Computed values

PBE run on NaLaSbI [P4/mmm] finished: single-crystal elastic constant C44 = 11.17 GPa, ν_VRH = 0.267, vL (polycrystal) = 3.452 km/s, transverse elastic wave velocity in the polycrystal = 1.947 km/s, θD from elastic constants = 197.0 K
PBEsol+D3(BJ) run on ordered In0.5Al0.5N [Pna21] finished: calculated Eg = 1.71 eV; vs experiment: In0.5Al0.5N (alloy, wurtzite, P63mc): optical gap 2.56 eV (film, sputtered on sapphire, degenerate n-type 10^20-10^21 cm-3, Burstein-Moss shifted)
LDA run on FeOCl [P2/c], under uniaxial strain of -1% in the [100] direction finished: highest spin moment of any atom = 3.780 μ_B
r2SCAN+rVV10 run on SnSSe [P3m1], -0.8% isotropic strain within the (0001) plane finished: calculated Eg = 0.59 eV; vs experiment: SnSSe (alloy, P-3m1): band gap 1.59 eV (nanostructure, diffuse reflectance)
PBE run on baddeleyite-type TaNO, +1.5% [100] uniaxial strain, lateral dimensions fixed finished: calculated Eg = 2.04 eV; vs experiment: unstrained TaNO (P21/c): band gap 2.5 eV
PW91 run on FeNiB2 [Amm2], (001) biaxial strain, ε∥ = -1.5%, ε⊥ = 0 finished: average DOS within approximately ±0.2 eV of the Fermi level = 0.431 states/eV per atom, average Fermi velocity = 3.162 10⁵ m/s, spin polarization P close to the Fermi level = 7.00 %, highest spin moment of any atom = 0.930 μ_B
r²SCAN run on MnCr2O5 [Cmcm] finished: net spin moment = 1.12 Bohr magnetons per atom
PBE+D3(BJ) run on In2GaAl2As5 [Cm] (remark: doubtful: it includes the strain energy of another functional's geometry) finished: formation energy from the elements = -0.27 eV atom⁻¹